Calculated properties

MnCoSi (manganese cobalt silicide) (space group Cm, monoclinic); r2SCAN meta-GGA (remark: not the ground state; doubtful); volume: 11 Å³/atom; vs measured: MnCoSi (Pnma): volume 12.27 Å³/atom (diffraction)
Y$_4$CoCuS$_2$ (yttrium cobalt copper sulfide) (space group Amm2, orthorhombic), +1.5% biaxial strain in the (001) plane; r2SCAN meta-GGA; volume: 21 Å³/atom
ordered CuCNTe$_{0.5}$Se$_{0.5}$ (space group P3m1, trigonal); SevenNet-l3i5 (machine-learned potential); volume: 21 Å³/atom
Sb$_3$Se$_4$ (space group R-3m, rhombohedral); DFT-LDA; volume: 26 Å³/atom
Y$_2$C$_3$N$_6$ (space group C2/m, monoclinic), -2.4% biaxial strain in the (001) plane; GGA-PBEsol; volume: 12 Å³/atom
Sc-Zn-Ga compound ScZnGa (space group P-62m, hexagonal); BEEF-vdW; volume: 18 Å³/atom
Co-Cu compound Co$_2$Cu (space group P2/m, monoclinic); MACE-MPA-0 (machine-learned potential); volume: 11 Å³/atom
nitronium nitrate (N2O5) (space group P63/mmc); PET-MAD-S 1.6+D3(BJ) (machine-learned potential); volume: 11 Å³/atom; vs measured: volume 11.89 Å³/atom (diffraction)